formula, space group, case, expt., theory, remark, result
Bi2Sb2S2Te3Se, "Cm, #8", -, -, LDA, -, theoretical energy gap 0.18 eV
SrPb3O4, "Pm, #6", -, -, rVV10, doubtful: the cell and its end members may not have kept one structure, energy relative to the composition-weighted average of PbO and SrO in their Pbcm forms 14.77 meV per atom
RbLiTeBr6, "P312, #149", -, -, r2SCAN, -, ε(0) 8.8
D022 VPt3, -, +3% biaxial strain in the (100) plane, "unstrained VPt3 (I4/mmm): saturation moment per atom 0.025 μB (4.2 K, high-field magnetization to 150 kOe)", BEEF-vdW, -, net magnetic moment μ 0.20 Bohr magnetons per atom
MgSnZn2O4, "Pmm2, #25", -, -, rVV10, doubtful, direction-averaged hole mass mh (harmonic mean) 0.841 mₑ
CsPbBiI6, "P312, #149", -, -, PBEsol+D3(BJ), -, ⟨ε∞⟩ 4.239; n∞ (orientational average) 2.059; optical birefringence (extraordinary minus ordinary) -0.309
CoAl2, "I4/mmm, #139", -, -, PET-OMAD-S (machine-learned potential), without LO-TO splitting, top zone-centre optical mode 464 1/cm
YZnSn2, P4/nmm, -, -, PBEsol, -, enthalpy of formation -0.53 eV per atom
ordered AlAs0.6Sb0.4, "Imm2, #44", +1% biaxial strain in the (001) plane, -, HSE06, -, theoretical energy gap 1.40 eV
Cs2SeSO5, P1, -, -, HSE06, doubtful: it includes the strain energy of another functional's geometry, energy relative to the composition-weighted average of Cs2Se2O5 and Cs2S2O5 in their P1 forms 1.901 meV per atom
LaCoO3, "Imma, #74", -, "LaCoO3 (rhombohedral distorted perovskite, R-3c): band gap 0.6 eV", r2SCAN, -, theoretical Eg^dir 0.518 eV
Cu2GeTe3, "Imm2, #44", +1% biaxial strain in the (010) plane, -, PET-MAD-S 1.6 (machine-learned potential), -, ΔE vs. the undeformed cell 1.656 meV per atom; mean in-plane normal stress in the tension-positive convention 0.971 GPa
TiW, Pmm2, -, -, r2SCAN, -, intrinsic resistivity at 300 K 98.4 uOhm cm
HfWS2Te2, "P-6m2, #187", -, -, LDA, -, enthalpy of formation -0.81 eV per atom
AuGeAs2, "C2/m, #12", at 20 GPa, -, AM05, -, N(E) within ~0.2 eV of EF 0.381 states/eV per atom
Ti5Pd, "P4/mmm, #123", -, -, PBEsol, -, lowest Γ-point phonon frequency excluding acoustic modes (imaginary reported as negative) 89.96 1/cm
Ir3Mg, Cmmm, on the lattice of Ir3Zn, -, r2SCAN, -, intrinsic resistivity at 300 K 13.3 uOhm cm
eta-AuSn4, Ccce, +1.6% uniaxial strain along [001], unstrained AuSn4 (Aea2): volume 24.84 Å³/atom (diffraction), r2SCAN, -, mean atomic volume 25.7 Å3/atom
RbKLiAs, "P2_1/m, #11", -, -, HSE06, doubtful, direction-averaged hole mass mh (harmonic mean) 3.217 mₑ
Hf2ZrVN4, "Pmmm, #47", -, -, r2SCAN, -, mean atomic volume 11.3 Å3/atom
ordered In0.5Al1.5O3, "R-3, #148", -, -, PBEsol, -, enthalpy of formation -2.61 eV per atom
AcHgO6I, P312, "+3% biaxial strain in the (10-10) plane, other dimensions held", -, PBEsol, doubtful, ⟨ε∞⟩ 4.273; n∞ (orientational average) 2.067
GaAl2PAs2, "I-4m2, #119", -, -, PBEsol, -, mean atomic volume 22.0 Å3/atom
ZrScAg2Ga2, C2/m, -, -, PET-OMat-S (machine-learned potential), -, mean atomic volume 18.7 Å3/atom
Ba2SrCaS4, "P2/m, #10", -, -, r2SCAN, -, mean atomic volume 29.1 Å3/atom
H5NCl2, "Imm2, #44", -, -, LDA, -, theoretical Eg^dir 5.507 eV
anatase-type SnO2, "I4_1/amd, #141", -, "SnO2 (tetragonal, P42/mnm): formation enthalpy -577.6 kJ/mol (298.15 K)", MS-PBEl, -, enthalpy of formation -1.55 eV per atom
Au5Si, "P-62m, #189", -, -, r2SCAN, -, N(E) within ~0.2 eV of EF 0.346 states/eV per atom
Sr3Ca3As4P2, "P-62m, #189", -, -, PBEsol, -, enthalpy of formation -1.09 eV per atom
KNaIn2I2Br2, P2/m, -, -, SCAN, doubtful: it includes the strain energy of another functional's geometry, enthalpy of formation -1.24 eV per atom
Cr2MoSi, "Ama2, #40", -, -, r2SCAN, -, N(E) within ~0.4 eV of EF 0.630 states/eV per atom; highest phonon frequency at q = 0 for the cell used in the calculation 406.4 1/cm
Fe3PbSb2, "P-6m2, #187", -, -, r2SCAN, -, N(E) within ~0.2 eV of EF 0.463 states/eV per atom; electron spin polarization in an energy window around EF -28.43 %; maximum spin magnetic moment on a single atom 2.885 Bohr magnetons